DFT results

At the BEEF-vdW level, MoBa3O6 (space group Fm-3m, no. 225) shows a theoretical least direct gap of 2.13 eV. According to the Bethe-Salpeter equation (on r2SCAN's bands), GaZn3YBaO7 (space group P63mc, no. 186) has a total oscillator strength of the first bright exciton of 0.75 per nm³, a best-polarised oscillator strength of the first bright exciton of 1.1 per nm³, a binding energy of the lowest singlet exciton by the Bethe-Salpeter equation of 0.331 eV, a height of the first bright exciton above the lowest singlet of 4 meV and a separation of the lowest singlet from the first that isn't dark of 4 meV. At the G0W0 with spin-orbit coupling level, HgNa4P2 (space group R-3m, no. 166) shows a theoretical band gap of 2.06 eV. At the a learned potential, on a structure that the potential relaxed and DFT didn't level, PdSr (space group Fm-3m, no. 225) shows a volume by a learned potential, on a structure that it relaxed and DFT didn't of 28.75 Å³ per atom, a formation energy by a learned potential, on a structure that it relaxed and DFT didn't of -0.420 eV per atom and an energy above rivals by a learned potential, on a structure that it relaxed and DFT didn't of 172 meV per atom. When Cs2TeCl6 (Fm-3m) is measured, the optical gap is 2.51 eV (powder, optical absorption edge). According to DD-r2SCANH with spin-orbit coupling, vacancy-ordered double perovskite Cs2TeCl6 has a theoretical band gap of 4.26 eV. According to HSE06, AlAgCs2F6 (space group R-3m, no. 166) has a theoretical least direct gap of 5.55 eV. In experiments on NdB4 (P4/mbm), the formation enthalpy is -266 kJ/mol (give or take 0.016, at 298 K). At the r2SCAN+rVV10 level, NdB4 (space group P4/mbm, no. 127) shows a formation energy of -0.65 eV/atom. According to PBEsol, Li2ScBi (space group Fm-3m) has a volume of 19.3 Å³/atom.